| compound | space group | case | method | result | measured |
|---|---|---|---|---|---|
| WSe3 | P-42_1m | - | PBE | average volume per atom 43.5 Å³ per atom | - |
| Zn3Hg3SeTe5 | P3m1 | - | Stillinger-Weber (force field) | average volume per atom 29.8 Å³ per atom | - |
| Bi2S3 | R-3m | - | PBE+D3(BJ) | lowest q = 0 optical phonon frequency ν_opt (minus sign if imaginary) 43.21 1/cm | - |
| Ba3In2O3Se3 | Imm2 | - | r2SCAN | mass per unit volume 5.490 g cm⁻³; average distance from each atom to its closest neighbor 2.459 Å; lattice parameter a 4.251 Å; b lattice parameter 5.064 Å; unit-cell edge length c 26.04 Å; d_avg (Se site to first-shell neighbours) 2.679 Å | - |
| Pb3SiGe4 | P3m1 | on the lattice of Sn3SiGe4 | PBEsol | density of states N(E) averaged over approximately EF ± 0.2 eV 0.137 states/eV per atom | - |
| 6H-SiC | P63mc | - | GFN1-xTB (tight binding) | speed of sound (longitudinal, polycrystalline) 11.43 km/s; shear sound speed (polycrystalline) 6.783 km/s; Debye temperature from elastic constants 996.9 K | longitudinal speed of sound = 13300 m/s, or 13.3 km/s (6H, 300 K, ultrasonic resonance), Debye temperature = 1200 K (6H, 300 K); SiC (phase not stated): transverse speed of sound = 7220 m/s (ceramic, sintered, high density plate, ultrasound) |
| TiCaO3 | P4mm | using the PbTiO3 cell parameters | PBE0 | theoretical band gap 4.71 eV | unstrained TiCaO3 (Pnma): band gap = 3.4 eV |
| Fe2CoO4 | Fd-3m | (001)-plane biaxial strain: +1.5%, cell clamped out of plane | LAK | maximum local spin moment 4.170 μ_B | - |
| CoRu2W | P4/mmm | using the TaRu2Co cell parameters | PBE | density of states N(E) averaged over approximately EF ± 0.2 eV 0.880 states/eV per atom; average Fermi velocity 3.883 10⁵ m/s; spin polarization around the Fermi energy -10.43 %; maximum local spin moment 0.238 μ_B | - |
| alpha-Si3N4 | - | ε_[0001] = +1.2%, uniaxial | GFN1-xTB (tight binding) | average volume per atom 11.5 Å³ per atom | unstrained Si3N4 (P31c): volume = 10.49 Å³/atom (diffraction) |
| Rh | - | - | PBEsol | density of states N(E) averaged over approximately EF ± 0.2 eV 1.258 states/eV per atom; average Fermi velocity 6.247 10⁵ m/s; VRH shear modulus G 171.4 GPa; Young's modulus (Voigt–Reuss–Hill average) 430.1 GPa; c11 464.7 GPa; c12 205.3 GPa | shear modulus = 147 GPa (fcc), Young's modulus = 379 GPa (293 K, low reliability), C11 = 413 GPa (fcc, 300 K), C12 = 194 GPa (fcc, 300 K) |
| InB2N2P | P3m1 | - | MACE-MPA-0 (machine-learned potential) | c11 -113.5 GPa; c12 484.8 GPa; c13 63.94 GPa; c33 304.9 GPa; c44 30.15 GPa | - |